Calculated properties

- Ga5P4Sb (space group Imm2), (100) plane strained biaxially by +1%, remaining dimensions unchanged: DFT-HSE06 theoretical smallest direct gap 1.308 eV, strain energy per atom 2.636 meV/atom, avg. in-plane stress (+ = tension) 1.887 GPa
- AsGaInSb (space group Pmm2): DFT-HSE06 theoretical smallest direct gap 0.299 eV
- NaYIn2Cl6 (space group R3): r2SCAN+SOC theoretical smallest direct gap 4.035 eV
- CuScSe2 (space group R-3m): DFT-HSE06 theoretical smallest direct gap 2.707 eV
- Se2Zr (space group I-42d): DFT-PBEsol theoretical smallest direct gap 1.786 eV; vs measured: Se2Zr (P-3m1): smallest direct gap 1.61 eV
- Ge5SSe2Te2 (space group R3m), under biaxial strain of +2% in the (0001) plane: DFT-HSE06 theoretical smallest direct gap 0.887 eV, strain energy per atom 5.849 meV/atom, avg. in-plane stress (+ = tension) 1.905 GPa
- GaIn3P2Sb2 (space group C2), (100) plane strained biaxially by +3%, remaining dimensions unchanged: r2SCAN+D4 (remark: doubtful: the gap is so narrow that the bands may be crossed or inverted) theoretical smallest direct gap 0.086 eV
- Al5P4Sb (space group I-4), (001) plane strained biaxially by -4.5%, remaining dimensions unchanged: DFT-HSE06 theoretical smallest direct gap 1.947 eV